DFT results

PET-MAD-S 1.6 (machine-learned potential) predicts that the magnesium mercury zinc sulfide MgHgZn6S8 (space group P3m1) (remark: without LO-TO splitting) has a top zone-centre optical mode of 404 1/cm.

Tersoff (force field) predicts that Ge3Si5 (space group Cmm2) (under an applied pressure of 4 GPa) (remark: without LO-TO splitting) has a top zone-centre optical mode of 546 1/cm.

PET-MAD-S 1.6 (machine-learned potential) predicts that HgGeN2 (space group P3m1) (remark: without LO-TO splitting) has a top zone-centre optical mode of 844 1/cm.

Stillinger-Weber (force field) predicts that a 2D form of WSeTe (+1% in-plane biaxial strain) (remark: without LO-TO splitting) has a top zone-centre optical mode of 343 1/cm.

PET-OMat-S+D3(BJ) (machine-learned potential) gives tetragonal GeO2 ([001] axis strained uniaxially by +1%) (remark: without LO-TO splitting) a top zone-centre optical mode of 797 1/cm. In experiments on unstrained GeO2 (rutile-type, P42/mnm), the highest zone-centre phonon is 873 cm⁻¹ (300 K, micro-Raman spectroscopy).

PBE predicts that BeZnSeTe (space group P3m1) (under biaxial strain of -0.75% in the (0001) plane) (remark: without LO-TO splitting) has a top zone-centre optical mode of 495 1/cm.

PET-OMat-S (machine-learned potential) predicts that ZrCo2 (space group Fd-3m) (remark: without LO-TO splitting) has a top zone-centre optical mode of 299 1/cm.

r²SCAN gives half-Heusler ScNiBi (remark: without LO-TO splitting) a top zone-centre optical mode of 221 1/cm.

MACE-MPA-0+D3(BJ) (machine-learned potential) gives a 2D form of cadmium chloride CdCl2 (remark: without LO-TO splitting) a top zone-centre optical mode of 212 1/cm.

PBE+rVV10L predicts that trigonal Te ([0001] axis strained uniaxially by +3.6%) (remark: without LO-TO splitting) has a top zone-centre optical mode of 121 1/cm. As measured, unstrained Te (P3221) has a highest zone-centre phonon of 141 cm⁻¹ (Raman at room temperature).

rigid-ion Morse (force field) gives SnSiO4 (space group Cmmm) (remark: without LO-TO splitting) a top zone-centre optical mode of 939 1/cm.

PBE predicts that the lanthanum lutetium oxide LaLuO3 (space group P3m1) (under an applied pressure of 4 GPa) (remark: without LO-TO splitting) has a top zone-centre optical mode of 523 1/cm.

PET-OMat-S (machine-learned potential) predicts that the rubidium thallium telluride RbTlTe2 (space group P63/mmc) (remark: without LO-TO splitting) has a top zone-centre optical mode of 103 1/cm.

RPBE predicts that zinc-blende InAs (space group F-43m) (-4.5% biaxial strain in the (001) plane) (remark: without LO-TO splitting) has a top zone-centre optical mode of 206 1/cm. When unstrained InAs (zinc blende, F-43m) is measured, the highest zone-centre phonon is 217.3 cm⁻¹ (300 K, Raman).

PET-MAD-S 1.6 (machine-learned potential) gives the Li-Pd-Cd compound Li2PdCd (space group Fm-3m) (at the lattice parameters of Li2PdAg) (remark: without LO-TO splitting) a top zone-centre optical mode of 442 1/cm.

PBEsol gives L10 CuNi (+3% [100] uniaxial strain, lateral dimensions fixed) (remark: without LO-TO splitting) a top zone-centre optical mode of 272 1/cm.